Calculated properties

At the rev-vdW-DF2 level, LuOI (lutetium oxide iodide) (space group P4/nmm) shows a mean atomic volume of 22.7 Å³ per atom. Experimentally, it has a volume of 22.80 Å³/atom (293 K, diffraction).